DFT-r2SCAN run on AlCo3Lu2 [R-3m, rhombohedral] (remark: the magnetic order is undecided) finished: largest atomic moment = 1.61 μB, magnetisation = 0.48 T, size of the spin polarisation at Fermi level = 28 %, lead of parallel spins over the best other order = 2 meV per magnetic atom
r2SCAN+U run on Nb8CrCo7La8Ca8O48 [P1, triclinic] finished: largest atomic moment = 3.01 μB, magnetisation = 0.01 T, lead of parallel spins over the best other order = -6 meV per magnetic atom
DFT-r2SCAN run on CoTc5 [Cmmm, orthorhombic] finished: largest atomic moment = 1.34 μB, magnetisation = 0.00 T, size of the spin polarisation at Fermi level = 0.00 %, lead of parallel spins over the best other order = -12 meV per magnetic atom
DFT-HSE06 run on Ca4Fe9O17 [C2] (remark: the magnetic order is undecided) finished: largest atomic moment = 3.99 μB, magnetisation = 0.46 T
DFT-r2SCAN run on WUO5 [P222_1, orthorhombic] finished: largest atomic moment = 1.29 μB, magnetisation = 0.00 T, lead of parallel spins over the best other order = -31 meV per magnetic atom
DFT-r2SCAN run on marcasite-type manganese diantimonide finished: largest atomic moment = 3.55 μB, magnetisation = 0.00 T, size of the spin polarisation at Fermi level = 0.00 %, lead of parallel spins over the best other order = -8 meV per magnetic atom; vs experimental value: ordered moment 2.7 μB (for Mn, 4 K, powder neutron diffraction)
r2SCAN+rVV10 run on RhCd7Hg8Te8Se8 [P1, triclinic] finished: largest atomic moment = 1.55 μB, magnetisation = 0.00 T, lead of parallel spins over the best other order = -19 meV per magnetic atom
r2SCAN+rVV10 run on C4N5S3 [P-1, triclinic] finished: largest atomic moment = 0.17 μB, magnetisation = 0.00 T
DFT-r2SCAN run on L21 SnMnPd2 finished: largest atomic moment = 4.21 μB, magnetisation = 0.78 T, size of the spin polarisation at Fermi level = 10 %; vs experimental value: ordered moment 4.2 μB (for Mn), saturation moment per atom 1.06 μB (L2_1)
DFT-r2SCAN run on Mg7MoO16 [P1, triclinic] (remark: the magnetic order is undecided) finished: largest atomic moment = 0.68 μB, magnetisation = 0.10 T, lead of parallel spins over the best other order = -1 meV per magnetic atom
DFT-r2SCAN run on GaRh15Mn16Si16 [Cm, monoclinic] finished: largest atomic moment = 3.78 μB, magnetisation = 1.04 T, size of the spin polarisation at Fermi level = 39 %, lead of parallel spins over the best other order = 9 meV per magnetic atom
DFT-r2SCAN run on EuH2 (europium(II) hydride) [Pnma, orthorhombic] finished: largest atomic moment = 6.58 μB, magnetisation = 2.05 T, lead of parallel spins over the best other order = 17 meV per magnetic atom
DFT-r2SCAN run on CoPu3 [Cmcm, orthorhombic] finished: largest atomic moment = 4.96 μB, magnetisation = 0.00 T, size of the spin polarisation at Fermi level = 0.00 %, lead of parallel spins over the best other order = -18 meV per magnetic atom
DFT-r2SCAN run on V2O5As [C2/m, monoclinic] finished: largest atomic moment = 2.01 μB, magnetisation = 0.26 T, size of the spin polarisation at Fermi level = 19 %, lead of parallel spins over the best other order = -13 meV per magnetic atom
DFT-r2SCAN run on MoHg3Mg8S12 [P1, triclinic] finished: largest atomic moment = 2.37 μB, magnetisation = 0.00 T, lead of parallel spins over the best other order = -4 meV per magnetic atom
r2SCAN+U run on Co2GeO4 [Fd-3m] (remark: the magnetic order is undecided) finished: largest atomic moment = 2.62 μB, magnetisation = 0.97 T, lead of parallel spins over the best other order = 0.0 meV per magnetic atom; vs experimental value: ordered moment 3 μB (spinel, slightly tetragonal below the Neel temperature, for Co)